B4 N4 O6 Ti3 in P312
functional: HSE
theoretical Eg^dir: 1.88 eV

B1 O47 Si23 Tc1 in P1
functional: r²SCAN
elastic shear modulus: 40 GPa
Young's modulus (Y): 88 GPa

Ga1 O3 Tl1 in Pna2_1
functional: HSE
magnetic moment: 0.00 μ_B/atom

ordered Mg0.5Zn0.5O in P3m1
functional: HSE06 (on a learned potential's structures, which DFT didn't relax again where its forces were small, with any size correction from that potential's own relaxations, and in HSE06's lattice)
Em (H_i, lowest-barrier path, HSE06): 0.69 eV

Al1 Mn3 in I4/mmm
functional: r²SCAN
largest site-resolved magnetic moment: 3.61 μ_B
magnetization: 0.44 T
spin polarization ratio at the Fermi energy (absolute value): 79 %

Sc2 Si4 Ti3 in P4_12_12
functional: r²SCAN
average energy of a set of vacancies: 2.40 eV

Ga16 Ni7 S32 Te1 in C2/m
functional: r²SCAN+rVV10
enthalpy of formation: -0.68 eV atom⁻¹

S1 Se1 W1 in Pnnm
functional: r²SCAN+rVV10
magnetic moment: 0.00 μ_B/atom

Sn3 Ta2 Zr3 in P6_3/mcm, point defect He_i
functional: r²SCAN
He–host binding energy for a single guest atom: -1.86 eV
ΔV on adding one He atom: 4.4 Å3
change in total magnetization of the cell upon insertion of one He atom: 0.00 μ_B

Al13 Ge2 Zr5 in Immm
functional: r²SCAN
average volume per atom: 17.4 Å3/atom

Nb1 O3 Ra1 in Pm-3m
functional: r²SCAN+rVV10
elastic shear modulus: 104 GPa
Young's modulus (Y): 264 GPa

S14 Se12 Ti13 in P-3m1
functional: r²SCAN+rVV10
magnetic moment: 0.00 μ_B/atom

Ca4Cu3Ga in Amm2, (001) surface
functional: r²SCAN
E_surf: 0.52 J/m^2

Mg2TiO4 in P4122
functional: HSE
magnetic moment: 0.00 μ_B/atom

La16In15IrO48 in P-1
functional: r²SCANh
magnetic moment: 0.00 μ_B/atom

N12 Zr11 in P-3m1
functional: r²SCAN
bulk elastic modulus: 241 GPa

B1 Ga3 Ge3 H4 Na4 O12 in P-43n
functional: r²SCAN
average volume per atom: 13.9 Å3/atom

calcium-ferrite-type CaGa2O4, point defect Ag_i
functional: the study of a defect (r²SCAN, against HSE06's band edges)
defect formation energy for a midgap Fermi level, minimized over the allowed atomic chemical potentials: 6.11 eV
Ag_i formation energy (EF at midgap, elemental Ag reference): 6.11 eV

Ga1 Hf2 N1 (10-12) in P6_3/mmc
functional: r²SCAN
E_surf: 1.92 J/m^2

Al1 Be1 Ga1 O4 (211) in Imma
functional: r²SCAN
E_surf: 1.71 J/m^2

ThCr2Si2-type SmNi2As2 (001), non-spin-polarized
functional: r²SCAN
work function φ: 2.60 eV

Cs3 Ir2 Te6 Y1 in C2/m
functional: r²SCAN
magnetic moment: 0.00 μ_B/atom

B3 Li1 N6 Na2 Y2 in Pn-3m
functional: an estimate of Ce³⁺'s light (PBEsol ΔSCF and a learned potential's force constants, scaled to measurement)
estimated Eem (Ce³⁺, 5d→4f): 2.68 eV

Ca3 O9 Sc4 in C2/m
functional: GGA-PBEsol
average volume per atom: 11.9 Å3/atom

Y2RhIrW2O12 in Pc
functional: HSE
theoretical electronic band gap: 2.11 eV

B1 Cu10 N1 Ni5 in P3m1
functional: r²SCAN
average volume per atom: 10.7 Å3/atom

Ga2 Mg1 Rh1 in Cmcm
functional: r²SCAN
average volume per atom: 15.8 Å3/atom

La2 Ni1 O4 in P4_2/ncm
functional: HSE06 (on a learned potential's structures, which DFT didn't relax again where its forces were small, with any size correction from that potential's own relaxations, and in HSE06's lattice)
Em (Cu_i, lowest-barrier path, HSE06): 0.61 eV

RbIn(CO3)(OH)2 in Cmcm
functional: r²SCAN+rVV10
hole self-trapping energy: 0.85 eV
self-trapped hole (STH) level above Ev: 1.99 eV

LiAlSi2N4 in I-4, N vacancy
functional: the study of a defect in HSE06 (with r²SCAN's lattice and size correction)
HSE06 donor charge transition level below the conduction band minimum: 1.09 eV
acceptor transition level of the defect above the valence band maximum (HSE06): 4.26 eV
energy distance from the anion vacancy's deepest charge transition level to the closer band edge with the HSE06 hybrid functional: 1.09 eV

Al4 Fe5 Si1 in P4/mmm
functional: r²SCAN
magnetic moment: 0.27 μ_B/atom

Ga5AlSb5As in Pmm2
functional: HSE
theoretical electronic band gap: 0.87 eV